HSE gives Ca₂Pd₃Sn₂ [No. 160] a density of states within about 0.2 eV of the Fermi level of 0.429 states/eV per atom. PET-OMat-S (machine-learned potential) predicts that CsBeBr₃ [No. 12] has a bulk modulus of 7 GPa. AM05 predicts that Zn₂SiS₄ [No. 227] has a calculated band gap of 0.65 eV. r2SCAN+D3(BJ)-ATM predicts that ordered BaSn₀.₅Ge₀.₅O₃ [No. 4] has an electron effective mass of 0.45 electron masses. GLLB-SC gives BaSrGeSe₄ [No. 6] an electron effective mass of 0.44 electron masses. DD-r2SCANH gives CoAsS [P213] a calculated smallest direct gap of 1.845 eV. GGA-PBEsol gives TiRhCu [C2/c] (+4.5% biaxial strain in the (010) plane) a density of states within about 0.2 eV of the Fermi level of 0.547 states/eV per atom, an energy relative to the unstrained cell of 54.83 meV/atom and a mean in-plane stress, positive in tension of 13.35 GPa. HSE predicts that MnSnN₂ [No. 122] (remark: not the ground state) has a formation energy of -0.06 eV per atom. DFT-LDA predicts that NaAgZnSiTe4 [I-4] has a formation energy of -0.27 eV per atom. r²SCAN gives Mg₂ScPd₃ [No. 123] ([110] axis strained uniaxially by +3%) a mean transverse strain of -1.039 %. HSE gives Ta2AgGa5 [P4/mmm] a formation energy of -0.03 eV per atom. GGA-PBEsol gives La₂Rh₂Ag [No. 10] (remark: doubtful: it relaxed to a cell whose proportions differ from the given one's by over 8%) a bulk modulus of 82 GPa. LAK gives Mo₃Cr [No. 223] a volume of 15.4 Å³ per atom. GGA-PBEsol gives NdOs2Al2B [P4/mmm] a spin polarisation near the Fermi level of 77.39 %. GGA-PBEsol gives CsRb₄AgO₂Te [No. 123] a bulk modulus of 22 GPa. GGA-PBEsol gives ordered Ge₀.₆Si₀.₄ [No. 166] ((0001) plane strained biaxially by +1.5%) an energy relative to the unstrained cell of 5.543 meV/atom and a mean in-plane stress, positive in tension of 2.670 GPa. GGA-PBEsol predicts that VB2 [R-3m] (+1.6% uniaxial strain along [0001], other dimensions held) (remark: without LO-TO splitting) has a highest zone-center phonon of 1003 cm⁻¹. Experimentally, Mn (I-43m) at ambient pressure has a volume of 12.20 Å³/atom (diffraction). MEAM (force field) gives elemental manganese [No. 166] (P = 10 GPa) a volume of 11.7 Å³ per atom. r2SCAN+D3(BJ) predicts that Ca6PdSb2Au3 [Immm] has a volume of 24.5 Å³ per atom. GGA-PBEsol predicts that RhZnAl4 [I41/amd] has a bulk modulus of 100 GPa. GGA-PBEsol predicts that Ba₂Mg₃Ge [No. 166] has a lowest optical phonon at the zone centre (negative if imaginary) of 73.26 cm⁻¹. HSE predicts that CsCoS2 [Immm] (remark: without LO-TO splitting) has a highest zone-center phonon of 398 cm⁻¹. PET-MAD-S 1.6 (machine-learned potential) gives NaLiAgBi [F-43m] (on the lattice of NaLiAgSb) a lowest optical phonon at the zone centre (negative if imaginary) of 93.38 cm⁻¹. WC predicts that Ca₃SnF₂ [No. 63] ((001) plane strained biaxially by -0.8%) has a volume of 22.2 Å³ per atom.